Sc2GaN3 (P-3m1), biaxially strained by -0.75% in the (0001) plane
functional: MACE-MPA-0 (machine-learned potential)
remark: without LO-TO splitting
top zone-centre optical mode: 631 cm^-1

ZrRuN2 (R-3m), biaxially strained by -2% in the (0001) plane
functional: DFT (PBE)
remark: without LO-TO splitting
top zone-centre optical mode: 598 cm^-1

PbTi2SnSe6 (P4/mmm)
functional: SevenNet-l3i5 (machine-learned potential)
remark: without LO-TO splitting
top zone-centre optical mode: 241 cm^-1

ZrSnS4, sheet, +1.6% uniaxial strain in its plane, at right angles to a shortest lattice vector
functional: DFT (PBEsol)
remark: without LO-TO splitting
top zone-centre optical mode: 343 cm^-1

CaMgZn4As4 (P2/m)
functional: DFT (PBEsol)
remark: without LO-TO splitting
top zone-centre optical mode: 232 cm^-1

In2AlP2As (P3m1)
functional: DFT (PBEsol)
remark: without LO-TO splitting
top zone-centre optical mode: 418 cm^-1

La2Au2MgSn (P3m1)
functional: DFT (PBE)
remark: without LO-TO splitting
top zone-centre optical mode: 234 cm^-1

CaBe2As2 (P-3m1), uniaxial [0001] strain of +2%, laterally clamped
functional: r2SCAN meta-GGA
remark: without LO-TO splitting
top zone-centre optical mode: 461 cm^-1

CoAg (P-6m2)
functional: EAM (force field)
remark: without LO-TO splitting
top zone-centre optical mode: 237 cm^-1

montroydite (HgO) (Pnma)
functional: PBE+D3(BJ)
remark: without LO-TO splitting
top zone-centre optical mode: 558 cm^-1

HfNBr, sheet
functional: PET-OMat-S+D3(BJ) (machine-learned potential)
remark: without LO-TO splitting
top zone-centre optical mode: 678 cm^-1

SnSi3 (P-4m2)
functional: GFN1-xTB (tight binding)
remark: without LO-TO splitting
top zone-centre optical mode: 455 cm^-1

Cu2InScO4 (P-3m1)
functional: MACE-MPA-0 (machine-learned potential)
remark: without LO-TO splitting
top zone-centre optical mode: 679 cm^-1

W5HfSi9 (Fmm2)
functional: PET-OMat-S (machine-learned potential)
remark: without LO-TO splitting
top zone-centre optical mode: 403 cm^-1

V4P (Pm-3m)
functional: PET-MAD-S 1.6 (machine-learned potential)
remark: without LO-TO splitting
top zone-centre optical mode: 652 cm^-1

Zintl phase NaIn
functional: DFT (PBEsol)
remark: without LO-TO splitting
top zone-centre optical mode: 186 cm^-1

Cu2ZnSnO4 (P-3m1)
functional: rigid-ion Morse (force field)
remark: without LO-TO splitting
top zone-centre optical mode: 1012 cm^-1

B4N3P (P-6m2)
functional: PBE+D3(BJ)
remark: without LO-TO splitting
top zone-centre optical mode: 1660 cm^-1

elemental gallium (Ga) (Cmce), [010] axis strained uniaxially by -1.6%
functional: DFT (PBEsol)
remark: without LO-TO splitting
top zone-centre optical mode: 239 cm^-1
observed: unstrained Ga (Cmce): highest zone-centre phonon 246 cm⁻¹ (Raman scattering)

NaSnP (P63mc)
functional: r2SCAN meta-GGA
remark: without LO-TO splitting
top zone-centre optical mode: 323 cm^-1

t-tellurium
functional: DFT-LDA
remark: without LO-TO splitting
top zone-centre optical mode: 124 cm^-1
observed: highest zone-centre phonon 141 cm⁻¹ (Raman at room temperature)

SnSiC2 (P-4m2), biaxially strained by +3% in the (110) plane
functional: DFT (PBEsol)
remark: without LO-TO splitting
top zone-centre optical mode: 680 cm^-1

HfSnO4 (P2_1/c)
functional: DFT (PBEsol)
remark: without LO-TO splitting
top zone-centre optical mode: 767 cm^-1

Ga2AlN3 (P3m1), [11-20] axis strained uniaxially by +1.5%
functional: DFT-LDA
remark: without LO-TO splitting
top zone-centre optical mode: 760 cm^-1